Computed values

| Compound | Space group | Case | measured | Functional | Result |
|---|---|---|---|---|---|
| KHgC3N3S3 | No. 11 | - | a = 11.273, b = 4.077, c = 10.976 Å (single crystal, 293 K, single-crystal X-ray diffraction, on the paper's own axes) | r2SCAN meta-GGA | cell length a 11.04 Å; unit cell dimension b 4.072 Å; c lattice constant 11.39 Å; angle between the a and c axes of the conventional cell 115.6 ° |
| scheelite-type barium molybdate | - | gallium substituting for molybdenum (GaMo), doped with 25% gallium | - | HSE06 hybrid DFT | cell length a 5.642 Å; c lattice constant 12.87 Å; ⟨d⟩ from the doped site to its 4 NNs 1.839 Å; change in average atomic volume 1.228 % |
| Rb2SeCl6 | No. 225 | sulfur substituting for selenium (SSe), 1 out of 4 | - | r2SCAN meta-GGA | cell length a 10.05 Å; ⟨d⟩ from the doped site to its 6 NNs 2.335 Å; change in average atomic volume -0.935 % |
| HgZn3Se4 | P3m1 | Ga substituting for Hg, 1 in 4 | - | r2SCAN meta-GGA | cell length a 4.062 Å; c lattice constant 13.57 Å; ⟨d⟩ from the doped site to its 4 NNs 2.494 Å; change in average atomic volume -0.341 % |